Relaxed structures from a DFT study of Pb on C's site in Si2CN4 (Aea2)

They can include metastable forms and reference structures, such as a clean host or a free molecule. Learned potentials proposed many of the starting structures, and made any amorphous part.

A periodic cell (C11N48PbSi24, charge +1, net moment 1 μB), relaxed in HSE06:
84
Lattice="10.9346 0 0 5.4673 -6.963 -7.2743 5.4673 6.963 -7.2743" pbc="T T T"
C 16.365 0.064 -14.313
N 19.457 -1.148 -12.046
C 19.172 0.014 -11.971
N 18.887 1.172 -11.853
N 13.844 -1.145 -11.736
C 13.73 0.055 -11.693
N 13.575 1.243 -11.712
Si 8.699 4.182 -9.752
Si 7.673 -4.067 -9.732
Si 13.119 -4.143 -9.673
Si 10.388 -2.794 -9.7
Si 15.876 -2.832 -9.673
Si 11.391 2.838 -9.71
Si 16.922 2.798 -9.721
Si 14.128 4.16 -9.704
N 10.774 -1.157 -9.538
C 10.866 0.037 -9.505
N 16.237 -1.193 -9.432
C 16.43 -0.013 -9.438
N 10.954 1.233 -9.424
N 16.625 1.174 -9.389
N 7.481 3.25 -8.952
N 12.909 3.181 -8.966
N 15.645 3.715 -8.989
N 10.195 3.853 -8.956
N 17.105 -3.796 -8.947
N 11.608 -3.746 -8.939
N 14.356 -3.203 -8.943
N 8.876 -3.126 -8.936
Si 5.995 -4.222 -7.262
Si 11.425 -4.089 -7.266
Si 8.704 -2.777 -7.26
Si 14.193 -2.844 -7.273
Si 13.017 2.757 -7.305
Si 7.732 2.857 -7.303
Si 15.712 3.979 -7.338
Si 10.381 4.215 -7.28
C 13.592 -0.044 -7.063
N 13.324 1.125 -7.068
N 10.99 -5.707 -7.007
N 13.861 -1.208 -7.01
N 8.296 -1.14 -7.021
C 8.168 0.047 -7.037
N 8.031 1.245 -7
N 10.772 5.832 -7.018
Pb 7.234 6.579 -7.037
N 5.709 -5.861 -6.93
N 7.523 -3.79 -6.514
N 12.952 -3.787 -6.531
N 15.7 -3.224 -6.541
N 10.232 -3.091 -6.517
N 11.544 3.194 -6.535
N 6.204 3.296 -6.482
N 14.273 3.673 -6.544
N 8.852 3.896 -6.505
N 5.919 4.856 -6.506
Si 13.101 -4.16 -4.864
Si 4.914 -2.842 -4.88
Si 14.203 4.153 -4.882
Si 7.654 -4.112 -4.83
Si 10.383 -2.76 -4.834
N 5.654 1.163 -4.798
Si 5.989 2.801 -4.786
Si 11.438 2.858 -4.849
Si 8.719 4.178 -4.793
C 5.462 -0.022 -4.724
N 5.267 -1.198 -4.627
C 10.946 0.04 -4.582
N 11.129 1.224 -4.569
N 10.775 -1.147 -4.536
N 6.131 -3.773 -4.102
N 11.59 -3.771 -4.107
N 3.402 -3.202 -4.125
N 8.846 -3.096 -4.108
N 7.496 3.196 -4.075
N 12.932 3.299 -4.112
N 4.729 3.703 -4.072
N 10.224 3.799 -4.081
C 2.78 0.067 -2.448
N 2.707 1.258 -2.4
N 2.8 -1.137 -2.323
N 7.948 1.167 -2.195
C 8.179 -0.005 -2.134
N 8.405 -1.183 -2.023

A periodic cell (C11N48PbSi24), relaxed in HSE06 with forces of up to 0.11 eV/Å left:
84
Lattice="10.9346 0 0 5.4673 -6.963 -7.2743 5.4673 6.963 -7.2743" pbc="T T T"
C 16.403 -0.001 -14.332
N 13.825 -1.173 -11.86
N 19.301 -1.209 -11.92
C 13.663 0.014 -11.911
C 19.141 -0.017 -11.909
N 13.497 1.205 -11.929
N 18.981 1.169 -11.864
Si 13.141 -4.156 -9.687
Si 7.621 -4.125 -9.675
Si 10.413 -2.829 -9.71
Si 15.818 -2.758 -9.719
Si 11.457 2.83 -9.71
Si 16.988 2.759 -9.717
Si 14.248 4.126 -9.677
Si 8.729 4.157 -9.688
N 10.675 -1.172 -9.467
N 15.928 -1.096 -9.484
C 10.935 0 -9.489
C 16.403 0.001 -9.5
N 16.876 1.099 -9.472
N 11.194 1.173 -9.465
N 11.641 -3.765 -8.935
N 17.112 -3.56 -8.937
N 8.925 -3.271 -8.948
N 14.357 -3.217 -8.93
N 7.514 3.221 -8.929
N 12.946 3.272 -8.949
N 15.692 3.564 -8.938
N 10.228 3.765 -8.937
Si 11.483 -4.143 -7.263
Si 5.89 -3.859 -7.255
Si 8.738 -2.847 -7.287
Si 14.15 -2.735 -7.278
Si 7.717 2.736 -7.277
Si 13.132 2.847 -7.288
Si 15.979 3.861 -7.254
Si 10.388 4.141 -7.264
N 13.493 -1.178 -7.184
C 8.361 -0.02 -7.153
C 13.51 0.02 -7.154
N 8.373 1.177 -7.189
N 8.373 -1.216 -7.076
N 13.502 1.216 -7.083
N 11.126 -5.78 -7.035
N 10.746 5.779 -7.038
N 15.872 -5.202 -6.924
N 5.992 5.207 -6.922
N 12.998 -3.778 -6.514
N 7.469 -3.737 -6.53
N 10.238 -3.209 -6.512
N 15.709 -2.737 -6.507
N 6.159 2.739 -6.506
N 11.631 3.205 -6.513
N 14.4 3.737 -6.53
N 8.873 3.777 -6.517
Si 13.151 -4.16 -4.853
Si 7.64 -4.12 -4.861
Si 14.228 4.117 -4.861
Si 8.718 4.157 -4.855
Si 10.407 -2.825 -4.845
Si 4.917 -2.723 -4.795
Si 6.018 2.725 -4.795
Si 11.463 2.824 -4.845
N 10.812 -1.194 -4.604
C 10.935 0 -4.633
N 11.058 1.194 -4.599
C 5.467 0.002 -4.292
N 5.324 -1.184 -4.244
N 5.609 1.189 -4.236
N 6.127 -3.771 -4.115
N 11.626 -3.805 -4.107
N 3.404 -3.167 -4.09
N 8.876 -3.151 -4.096
N 12.995 3.146 -4.095
N 7.531 3.166 -4.088
N 4.808 3.773 -4.115
N 10.243 3.804 -4.109
N 2.968 -1.129 -2.208
C 2.631 0.014 -2.166
C 8.304 -0.013 -2.168
N 7.97 1.132 -2.21
N 8.721 -1.148 -2.034
N 2.21 1.149 -2.032
Pb 10.936 0.002 -0.226

A periodic cell (C11N48PbSi24, charge -1, net moment 1 μB), relaxed in HSE06 with forces of up to 0.35 eV/Å left:
84
Lattice="10.9346 0 0 5.4673 -6.963 -7.2743 5.4673 6.963 -7.2743" pbc="T T T"
C 16.381 0.059 -14.333
C 13.712 0.065 -11.853
N 13.536 1.25 -11.85
N 13.834 -1.132 -11.846
C 19.096 -0.024 -11.786
N 18.833 1.154 -11.836
N 19.316 -1.192 -11.654
Si 7.747 -4.013 -9.775
Si 11.425 2.844 -9.761
Si 13.202 -4.154 -9.691
Si 10.481 -2.809 -9.739
Si 15.919 -2.77 -9.693
N 10.905 1.232 -9.688
Si 16.965 2.859 -9.699
Si 14.182 4.116 -9.662
Si 8.739 4.211 -9.733
C 10.905 0.031 -9.615
N 10.901 -1.167 -9.521
N 16.14 -1.115 -9.419
C 16.428 0.046 -9.449
N 16.7 1.213 -9.425
N 17.189 -3.665 -8.962
N 12.946 3.104 -8.98
N 10.249 3.844 -8.967
N 11.696 -3.755 -8.94
N 14.422 -3.201 -8.943
N 8.981 -3.123 -8.95
N 7.525 3.274 -8.948
N 15.697 3.726 -8.917
N 12.777 0.881 -7.367
Si 6.041 -4.07 -7.284
Si 11.497 -4.104 -7.269
Si 8.798 -2.76 -7.287
Si 14.235 -2.848 -7.271
Si 12.978 2.568 -7.325
Si 7.74 2.835 -7.297
Si 10.412 4.199 -7.288
C 13.306 -0.18 -7.183
N 8.338 1.257 -7.159
Si 15.709 3.739 -7.185
C 8.361 0.059 -7.11
N 11.005 -5.708 -7.029
N 13.798 -1.248 -6.964
N 8.395 -1.137 -7.018
N 10.801 5.829 -7.04
N 5.406 -5.574 -6.924
Pb 6.113 6.431 -6.872
N 13.027 -3.835 -6.523
N 7.582 -3.725 -6.541
N 10.313 -3.086 -6.515
N 15.773 -3.042 -6.545
N 6.217 2.988 -6.535
N 14.332 3.033 -6.459
N 11.589 3.215 -6.535
N 8.884 3.887 -6.53
N 15.411 5.19 -6.382
Si 14.421 4.253 -5.082
Si 7.704 -4.068 -4.867
Si 4.933 -2.777 -4.863
Si 13.143 -4.178 -4.84
Si 10.435 -2.728 -4.831
Si 6.094 2.766 -4.825
Si 11.555 2.926 -4.836
Si 8.781 4.195 -4.838
N 10.775 -1.092 -4.554
C 10.97 0.097 -4.58
N 11.161 1.28 -4.551
N 5.16 -1.149 -4.497
C 5.526 -0.01 -4.523
N 5.898 1.125 -4.48
N 6.194 -3.689 -4.131
N 11.644 -3.71 -4.09
N 3.443 -3.214 -4.108
N 8.921 -3.127 -4.084
N 7.601 3.198 -4.091
N 13.061 3.32 -4.15
N 4.853 3.689 -4.091
N 10.301 3.876 -4.103
N 2.892 -1.11 -2.269
C 2.774 0.092 -2.295
N 2.63 1.279 -2.251
C 8.205 -0.024 -2.164
N 8.071 1.167 -2.171
N 8.328 -1.219 -2.119

A periodic cell (C11N48PbSi24, charge -2), relaxed in HSE06 with forces of up to 0.13 eV/Å left:
84
Lattice="10.9346 0 0 5.4673 -6.963 -7.2743 5.4673 6.963 -7.2743" pbc="T T T"
C 16.387 0.058 -14.336
N 13.872 -1.127 -11.828
C 13.721 0.066 -11.841
N 18.816 1.15 -11.799
N 13.541 1.25 -11.826
C 19.11 -0.022 -11.72
N 19.342 -1.182 -11.558
Si 7.736 -4.011 -9.772
Si 11.435 2.846 -9.765
Si 13.199 -4.145 -9.687
Si 10.468 -2.802 -9.732
Si 15.931 -2.782 -9.681
N 10.906 1.235 -9.706
Si 16.967 2.866 -9.694
Si 14.187 4.116 -9.664
Si 8.754 4.21 -9.745
C 10.901 0.036 -9.619
N 10.894 -1.16 -9.502
C 16.437 0.046 -9.451
N 16.162 -1.118 -9.426
N 16.698 1.217 -9.424
N 17.181 -3.692 -8.955
N 12.954 3.103 -8.977
N 7.534 3.285 -8.952
N 10.255 3.834 -8.963
N 11.692 -3.746 -8.934
N 14.421 -3.195 -8.941
N 8.971 -3.125 -8.942
N 15.697 3.73 -8.915
N 12.722 0.866 -7.399
Si 5.993 -4.171 -7.263
Si 11.502 -4.1 -7.264
Si 8.78 -2.771 -7.278
Si 14.251 -2.845 -7.262
Si 12.998 2.549 -7.32
Si 7.73 2.856 -7.295
Si 10.423 4.192 -7.286
C 13.259 -0.19 -7.202
N 8.303 1.26 -7.163
Si 15.68 3.752 -7.172
C 8.346 0.062 -7.11
N 11.012 -5.71 -7.034
N 13.753 -1.254 -6.971
N 8.404 -1.133 -7.014
N 10.805 5.827 -7.045
Pb 6.14 6.442 -7.013
N 5.341 -5.616 -6.9
N 15.797 -2.981 -6.561
N 13.033 -3.837 -6.519
N 7.571 -3.735 -6.539
N 10.308 -3.094 -6.51
N 6.216 3.023 -6.528
N 11.608 3.221 -6.533
N 8.902 3.872 -6.522
N 14.365 2.928 -6.443
N 15.314 5.187 -6.382
Si 14.427 4.281 -5.095
Si 7.699 -4.076 -4.874
Si 4.945 -2.764 -4.881
Si 13.153 -4.19 -4.837
Si 10.435 -2.731 -4.828
Si 6.089 2.785 -4.824
Si 11.561 2.933 -4.835
Si 8.786 4.2 -4.835
N 10.775 -1.091 -4.561
C 10.974 0.099 -4.59
N 11.167 1.28 -4.567
N 5.175 -1.138 -4.478
C 5.532 0.003 -4.517
N 5.902 1.14 -4.483
N 6.202 -3.671 -4.127
N 11.652 -3.702 -4.087
N 3.457 -3.221 -4.119
N 8.922 -3.133 -4.087
N 7.599 3.21 -4.087
N 13.057 3.337 -4.148
N 4.851 3.699 -4.081
N 10.301 3.868 -4.097
N 2.947 -1.102 -2.322
C 2.806 0.095 -2.328
N 2.652 1.282 -2.279
C 8.197 -0.02 -2.177
N 8.054 1.171 -2.18
N 8.321 -1.214 -2.149

A periodic cell (C11N48PbSi24, charge -3, net moment 1 μB), relaxed in HSE06 with forces of up to 0.10 eV/Å left:
84
Lattice="10.9346 0 0 5.4673 -6.963 -7.2743 5.4673 6.963 -7.2743" pbc="T T T"
C 16.397 0.052 -14.34
C 13.445 -0.008 -12.11
N 18.803 1.148 -11.806
N 13.526 1.212 -11.786
N 13.935 -1.109 -11.723
C 19.116 -0.018 -11.704
N 19.364 -1.173 -11.523
Si 7.734 -4.003 -9.774
Si 11.435 2.839 -9.77
Si 13.205 -4.15 -9.694
Si 10.476 -2.807 -9.727
Si 15.928 -2.776 -9.693
N 10.893 1.231 -9.68
Si 16.955 2.87 -9.69
Si 14.179 4.103 -9.683
Si 8.753 4.211 -9.743
C 10.904 0.031 -9.607
N 10.9 -1.165 -9.49
N 16.188 -1.119 -9.407
C 16.437 0.048 -9.445
N 16.696 1.222 -9.414
N 17.184 -3.678 -8.962
N 12.946 3.109 -8.972
N 7.528 3.29 -8.954
N 10.252 3.827 -8.963
N 11.698 -3.751 -8.931
N 14.424 -3.205 -8.941
N 8.976 -3.126 -8.941
N 15.689 3.743 -8.917
N 12.744 0.88 -7.378
Si 5.999 -4.17 -7.266
Si 11.504 -4.104 -7.262
Si 14.255 -2.851 -7.266
Si 8.778 -2.774 -7.274
Si 13.003 2.567 -7.318
Si 7.731 2.873 -7.291
Si 10.416 4.187 -7.284
C 13.27 -0.185 -7.203
N 8.294 1.269 -7.163
Si 15.691 3.805 -7.171
C 8.352 0.071 -7.116
N 10.825 5.821 -7.069
N 11.025 -5.716 -7.033
N 13.75 -1.258 -6.987
N 8.426 -1.123 -7.028
N 5.357 -5.608 -6.915
Pb 6.28 6.48 -6.878
N 15.796 -2.975 -6.561
N 13.033 -3.834 -6.515
N 7.567 -3.72 -6.542
N 10.31 -3.099 -6.512
N 6.215 3.032 -6.531
N 14.367 2.972 -6.454
N 11.603 3.216 -6.532
N 8.902 3.879 -6.521
N 15.356 5.212 -6.334
Si 14.446 4.294 -5.091
Si 7.686 -4.166 -4.882
Si 4.946 -2.773 -4.881
Si 13.147 -4.188 -4.833
Si 10.412 -2.745 -4.825
Si 6.098 2.788 -4.827
Si 11.559 2.933 -4.832
Si 8.768 4.262 -4.823
N 10.748 -1.096 -4.571
C 10.975 0.089 -4.593
N 11.201 1.265 -4.569
N 5.156 -1.138 -4.48
C 5.524 -0.001 -4.532
N 5.901 1.134 -4.515
N 13.061 3.344 -4.151
N 6.195 -3.669 -4.124
N 11.648 -3.698 -4.085
N 3.451 -3.222 -4.117
N 8.903 -3.155 -4.1
N 7.608 3.19 -4.091
N 4.854 3.684 -4.07
N 10.295 3.85 -4.099
N 2.958 -1.098 -2.331
C 2.806 0.099 -2.332
N 2.654 1.285 -2.289
N 8.305 -1.224 -2.165
C 8.192 -0.029 -2.181
N 8.051 1.163 -2.174

A periodic cell (C11N48PbSi24, charge -4), relaxed in HSE06 with forces of up to 0.12 eV/Å left:
84
Lattice="10.9346 0 0 5.4673 -6.963 -7.2743 5.4673 6.963 -7.2743" pbc="T T T"
C 16.408 -0.046 -14.345
C 19.538 0.042 -12.243
N 19.311 -1.174 -11.786
N 13.995 -1.15 -11.775
C 13.705 0.024 -11.681
N 18.908 1.083 -11.726
N 13.481 1.183 -11.504
Si 10.436 -2.84 -9.772
Si 14.146 4.004 -9.764
Si 13.121 -4.209 -9.742
Si 7.702 -4.091 -9.694
Si 15.864 -2.877 -9.683
N 10.981 -1.231 -9.66
Si 11.399 2.807 -9.724
Si 16.886 2.771 -9.693
Si 8.669 4.151 -9.697
C 10.969 -0.031 -9.602
N 10.986 1.165 -9.483
N 16.125 -1.226 -9.418
C 16.38 -0.052 -9.434
N 16.61 1.119 -9.369
N 11.626 -3.822 -8.959
N 14.351 -3.296 -8.953
N 8.935 -3.116 -8.959
N 15.631 3.677 -8.963
N 17.13 -3.751 -8.913
N 12.899 3.122 -8.939
N 7.451 3.212 -8.935
N 10.175 3.748 -8.927
N 9.112 -0.887 -7.364
Si 11.461 -4.18 -7.279
Si 14.147 -2.896 -7.284
Si 8.865 -2.576 -7.31
Si 13.099 2.77 -7.27
Si 7.622 2.864 -7.262
Si 10.371 4.109 -7.261
Si 15.872 4.163 -7.252
Si 6.182 -3.858 -7.162
N 13.604 -1.28 -7.166
C 8.616 0.192 -7.2
N 11.028 -5.815 -7.079
C 13.515 -0.085 -7.124
N 13.405 1.107 -7.041
N 8.174 1.283 -6.988
N 10.852 5.721 -7.043
Pb 15.511 -6.494 -6.9
N 5.55 5.582 -6.842
N 6.081 2.951 -6.564
N 12.965 -3.879 -6.518
N 10.27 -3.215 -6.526
N 15.665 -3.054 -6.533
N 7.504 -2.989 -6.454
N 11.563 3.103 -6.514
N 14.312 3.688 -6.536
N 8.841 3.857 -6.509
N 6.532 -5.232 -6.289
Si 7.431 -4.291 -5.081
Si 5.992 2.774 -4.881
Si 14.201 4.229 -4.886
Si 13.13 -4.316 -4.812
Si 10.331 -2.933 -4.824
Si 4.838 -2.798 -4.833
Si 11.475 2.763 -4.823
Si 8.726 4.191 -4.824
N 10.697 -1.258 -4.571
C 10.916 -0.079 -4.591
N 11.134 1.107 -4.57
N 5.054 -1.141 -4.536
C 5.426 -0.005 -4.545
N 5.791 1.132 -4.487
N 11.586 -3.858 -4.096
N 6.088 -3.676 -4.063
N 8.821 -3.326 -4.146
N 3.331 -3.175 -4.089
N 7.489 3.22 -4.116
N 12.975 3.174 -4.102
N 4.746 3.65 -4.113
N 10.228 3.702 -4.081
N 7.943 1.092 -2.364
N 8.278 -1.285 -2.278
C 8.122 -0.099 -2.336
N 2.906 -1.158 -2.153
C 2.757 0.034 -2.183
N 2.643 1.228 -2.193

A periodic cell (C11N48PbSi24, charge +2, net moment 2 μB), relaxed in DD-RSH-CAM:
84
Lattice="10.9346 0 0 5.4673 -6.963 -7.2743 5.4673 6.963 -7.2743" pbc="T T T"
C 16.365 0.058 -14.344
N 19.424 -1.149 -12.044
C 19.16 0.012 -11.984
N 18.903 1.173 -11.896
N 13.855 -1.128 -11.822
N 13.481 1.229 -11.791
C 13.697 0.063 -11.743
Si 7.673 -4.074 -9.728
Si 13.128 -4.142 -9.659
Si 10.393 -2.795 -9.692
Si 15.854 -2.807 -9.685
Si 11.395 2.834 -9.703
Si 16.92 2.793 -9.716
Si 8.692 4.155 -9.73
Si 14.136 4.167 -9.689
N 10.729 -1.155 -9.522
N 16.201 -1.177 -9.462
C 10.872 0.028 -9.516
C 16.421 -0.008 -9.47
N 11.013 1.212 -9.474
N 16.639 1.163 -9.433
N 15.636 3.683 -8.968
N 11.623 -3.73 -8.925
N 17.107 -3.744 -8.942
N 8.893 -3.182 -8.92
N 14.366 -3.207 -8.919
N 7.47 3.236 -8.93
N 12.896 3.219 -8.949
N 10.18 3.81 -8.938
Si 11.45 -4.098 -7.26
Si 6.01 -4.009 -7.264
Si 8.741 -2.785 -7.258
Si 14.173 -2.798 -7.264
Si 7.727 2.809 -7.295
Si 13.011 2.779 -7.295
Si 15.719 3.916 -7.32
Si 10.373 4.208 -7.277
N 5.687 -5.758 -7.068
N 8.361 -1.148 -7.052
C 8.214 0.027 -7.053
C 13.569 -0.014 -7.088
N 13.298 1.145 -7.091
N 10.662 5.848 -7.057
N 11.075 -5.733 -7.038
N 13.839 -1.17 -7.044
N 8.062 1.215 -7.006
Pb 7.44 6.315 -7.041
N 12.958 -3.755 -6.513
N 7.513 -3.737 -6.488
N 15.685 -3.155 -6.505
N 10.233 -3.147 -6.498
N 6.205 3.237 -6.465
N 11.549 3.229 -6.515
N 14.28 3.664 -6.523
N 8.826 3.896 -6.51
N 5.961 4.775 -6.534
Si 13.107 -4.155 -4.856
Si 14.195 4.157 -4.868
Si 7.654 -4.079 -4.807
Si 4.901 -2.797 -4.834
Si 10.393 -2.768 -4.828
Si 5.989 2.803 -4.758
Si 11.438 2.849 -4.843
Si 8.717 4.168 -4.786
C 5.456 -0.001 -4.66
N 5.68 1.168 -4.722
N 5.229 -1.164 -4.567
N 10.747 -1.14 -4.587
C 10.937 0.037 -4.619
N 11.135 1.212 -4.597
N 11.607 -3.754 -4.09
N 6.13 -3.745 -4.093
N 3.401 -3.207 -4.099
N 8.869 -3.127 -4.082
N 7.49 3.225 -4.053
N 12.93 3.288 -4.097
N 4.726 3.713 -4.064
N 10.211 3.778 -4.075
C 2.733 0.042 -2.413
N 2.594 1.216 -2.371
N 2.805 -1.155 -2.247
C 8.201 0.006 -2.159
N 7.966 1.172 -2.198
N 8.444 -1.162 -2.069

A periodic cell (C11N48PbSi24, charge +1, net moment 1 μB), relaxed in DD-RSH-CAM with forces of up to 0.13 eV/Å left:
84
Lattice="10.9346 0 0 5.4673 -6.963 -7.2743 5.4673 6.963 -7.2743" pbc="T T T"
C 16.369 0.054 -14.339
N 19.442 -1.154 -12.056
C 19.159 0.002 -11.992
N 18.873 1.156 -11.895
N 13.867 -1.134 -11.773
N 13.536 1.231 -11.758
C 13.726 0.056 -11.727
Si 7.667 -4.071 -9.712
Si 13.127 -4.141 -9.664
Si 10.394 -2.797 -9.692
Si 15.874 -2.818 -9.668
Si 11.395 2.841 -9.704
Si 16.923 2.8 -9.713
Si 8.699 4.174 -9.738
Si 14.134 4.157 -9.693
N 10.744 -1.152 -9.546
N 16.197 -1.171 -9.463
C 10.875 0.032 -9.527
C 16.422 -0.004 -9.467
N 11.003 1.217 -9.469
N 16.646 1.169 -9.426
N 15.634 3.684 -8.963
N 11.623 -3.731 -8.926
N 17.115 -3.741 -8.922
N 8.894 -3.156 -8.923
N 14.369 -3.218 -8.924
N 12.899 3.207 -8.944
N 7.469 3.264 -8.933
N 10.183 3.818 -8.937
Si 11.437 -4.097 -7.26
Si 8.722 -2.777 -7.257
Si 14.189 -2.828 -7.264
Si 7.73 2.847 -7.293
Si 13.008 2.76 -7.292
Si 15.71 3.924 -7.315
Si 10.375 4.206 -7.27
Si 5.998 -4.162 -7.244
N 8.358 -1.128 -7.051
C 8.192 0.045 -7.063
C 13.57 -0.037 -7.093
N 13.293 1.122 -7.1
N 11.041 -5.729 -7.038
N 13.844 -1.192 -7.046
N 8.019 1.231 -7.03
N 10.733 5.835 -7.049
Pb 7.196 6.569 -7.042
N 5.738 -5.797 -6.911
N 12.953 -3.769 -6.514
N 7.517 -3.738 -6.496
N 15.692 -3.191 -6.521
N 10.23 -3.131 -6.5
N 11.553 3.218 -6.51
N 6.209 3.279 -6.466
N 14.276 3.639 -6.519
N 8.857 3.867 -6.489
N 5.908 4.822 -6.514
Si 13.109 -4.163 -4.855
Si 4.911 -2.823 -4.862
Si 14.199 4.146 -4.867
Si 7.652 -4.101 -4.824
Si 10.388 -2.769 -4.827
N 5.68 1.164 -4.762
Si 5.994 2.803 -4.771
Si 11.44 2.852 -4.833
Si 8.724 4.176 -4.786
C 5.456 -0.009 -4.701
N 5.232 -1.172 -4.618
N 10.743 -1.14 -4.573
C 10.94 0.035 -4.609
N 11.145 1.209 -4.596
N 11.608 -3.752 -4.09
N 6.142 -3.736 -4.085
N 3.413 -3.224 -4.103
N 8.865 -3.13 -4.086
N 7.491 3.221 -4.057
N 12.931 3.294 -4.09
N 4.729 3.699 -4.061
N 10.218 3.779 -4.064
C 2.765 0.059 -2.435
N 2.641 1.238 -2.373
N 2.836 -1.137 -2.339
C 8.19 0 -2.163
N 7.946 1.163 -2.211
N 8.431 -1.17 -2.072

A periodic cell (C11N48PbSi24), relaxed in DD-RSH-CAM with forces of up to 0.17 eV/Å left:
84
Lattice="10.9346 0 0 5.4673 -6.963 -7.2743 5.4673 6.963 -7.2743" pbc="T T T"
C 16.402 -0.001 -14.352
N 19.36 -1.194 -11.973
N 13.442 1.192 -11.978
N 13.871 -1.153 -11.878
C 13.661 0.018 -11.937
C 19.142 -0.019 -11.936
N 18.933 1.152 -11.879
Si 7.64 -4.116 -9.668
Si 13.158 -4.144 -9.679
Si 10.423 -2.831 -9.704
Si 15.834 -2.775 -9.712
Si 11.447 2.831 -9.704
Si 16.97 2.777 -9.711
Si 8.713 4.145 -9.679
Si 14.23 4.116 -9.669
N 10.715 -1.173 -9.505
N 16.019 -1.123 -9.509
C 10.935 0 -9.522
C 16.402 0.001 -9.524
N 16.784 1.125 -9.503
N 11.154 1.174 -9.504
N 11.658 -3.757 -8.924
N 17.123 -3.58 -8.93
N 8.937 -3.259 -8.933
N 14.37 -3.204 -8.914
N 7.5 3.206 -8.914
N 12.934 3.259 -8.933
N 15.681 3.583 -8.93
N 10.213 3.757 -8.924
Si 11.497 -4.15 -7.258
Si 8.768 -2.84 -7.274
Si 14.16 -2.734 -7.263
Si 7.709 2.734 -7.264
Si 13.103 2.84 -7.274
Si 10.373 4.149 -7.258
Si 5.92 -3.835 -7.245
N 13.548 -1.167 -7.171
N 8.318 1.166 -7.174
Si 15.95 3.837 -7.244
N 11.164 -5.795 -7.058
N 8.461 -1.204 -7.088
C 8.375 -0.02 -7.15
C 13.495 0.02 -7.15
N 13.41 1.204 -7.092
N 10.705 5.794 -7.061
N 15.953 -5.193 -6.889
N 5.915 5.196 -6.888
N 13.001 -3.767 -6.501
N 7.484 -3.688 -6.512
N 10.251 -3.237 -6.495
N 15.71 -2.756 -6.495
N 6.16 2.758 -6.495
N 11.619 3.236 -6.496
N 14.386 3.688 -6.511
N 8.869 3.766 -6.5
Si 7.64 -4.114 -4.855
Si 14.23 4.113 -4.855
Si 13.153 -4.163 -4.843
Si 10.408 -2.828 -4.835
Si 4.913 -2.73 -4.789
Si 6.022 2.73 -4.789
Si 11.462 2.827 -4.836
Si 8.717 4.162 -4.843
C 10.935 0 -4.654
N 10.756 -1.18 -4.628
N 11.113 1.18 -4.625
N 5.267 -1.169 -4.271
C 5.468 0.001 -4.316
N 5.668 1.17 -4.267
N 11.643 -3.771 -4.092
N 6.142 -3.738 -4.095
N 3.418 -3.203 -4.069
N 8.89 -3.186 -4.078
N 7.517 3.202 -4.069
N 12.98 3.183 -4.078
N 4.794 3.739 -4.095
N 10.227 3.771 -4.092
N 2.914 -1.148 -2.221
C 2.64 0.007 -2.188
C 8.293 -0.007 -2.189
N 8.023 1.149 -2.222
N 8.638 -1.157 -2.073
N 2.291 1.156 -2.072
Pb 10.935 0.002 -0.137

A periodic cell (C11N48PbSi24, charge -1, net moment 1 μB), relaxed in DD-RSH-CAM with forces of up to 0.16 eV/Å left:
84
Lattice="10.9346 0 0 5.4673 -6.963 -7.2743 5.4673 6.963 -7.2743" pbc="T T T"
C 16.389 0.04 -14.352
N 13.862 -1.128 -11.873
C 13.714 0.058 -11.88
N 13.514 1.233 -11.888
N 18.853 1.175 -11.856
C 19.09 -0.002 -11.818
N 19.283 -1.168 -11.704
Si 7.735 -4.026 -9.765
Si 13.195 -4.152 -9.682
Si 10.467 -2.817 -9.727
Si 15.911 -2.77 -9.691
N 10.969 1.215 -9.658
Si 11.43 2.839 -9.744
Si 16.959 2.855 -9.688
Si 14.188 4.122 -9.652
Si 8.736 4.207 -9.716
C 10.911 0.023 -9.604
N 10.85 -1.167 -9.527
N 16.132 -1.109 -9.462
C 16.421 0.044 -9.483
N 16.698 1.202 -9.46
N 12.936 3.145 -8.959
N 11.696 -3.742 -8.926
N 17.188 -3.635 -8.945
N 8.98 -3.165 -8.934
N 14.424 -3.218 -8.93
N 7.513 3.281 -8.931
N 15.689 3.708 -8.9
N 10.234 3.809 -8.949
Si 11.5 -4.118 -7.262
Si 6.041 -4.025 -7.271
Si 8.805 -2.772 -7.281
Si 14.223 -2.838 -7.268
N 12.859 0.92 -7.347
Si 12.981 2.607 -7.308
Si 7.724 2.823 -7.286
Si 10.396 4.185 -7.277
C 13.349 -0.152 -7.197
N 8.281 1.235 -7.17
Si 15.714 3.758 -7.17
N 11.074 -5.741 -7.054
N 8.458 -1.136 -7.059
C 8.362 0.048 -7.133
N 10.755 5.823 -7.06
N 13.807 -1.233 -7.02
N 5.461 -5.552 -6.924
Pb 6.159 6.425 -6.909
N 13.013 -3.803 -6.506
N 7.567 -3.681 -6.513
N 10.297 -3.141 -6.496
N 15.745 -3.058 -6.52
N 6.212 2.993 -6.516
N 14.319 3.102 -6.451
N 11.58 3.219 -6.52
N 8.883 3.846 -6.511
N 15.477 5.196 -6.343
Si 14.42 4.279 -5.075
Si 7.697 -4.075 -4.853
Si 13.141 -4.16 -4.829
Si 4.931 -2.775 -4.844
Si 10.429 -2.744 -4.824
Si 6.079 2.77 -4.811
Si 11.548 2.911 -4.826
Si 8.773 4.184 -4.83
N 10.747 -1.098 -4.6
C 10.966 0.08 -4.614
N 11.182 1.25 -4.581
N 5.19 -1.148 -4.52
C 5.525 -0.007 -4.533
N 5.869 1.129 -4.486
N 6.19 -3.692 -4.113
N 11.65 -3.695 -4.071
N 3.443 -3.21 -4.09
N 8.925 -3.157 -4.064
N 7.578 3.213 -4.074
N 13.04 3.324 -4.128
N 4.838 3.692 -4.077
N 10.28 3.836 -4.088
N 2.924 -1.107 -2.275
C 2.764 0.082 -2.297
N 2.578 1.256 -2.254
C 8.217 -0.016 -2.185
N 8.05 1.164 -2.19
N 8.38 -1.198 -2.148
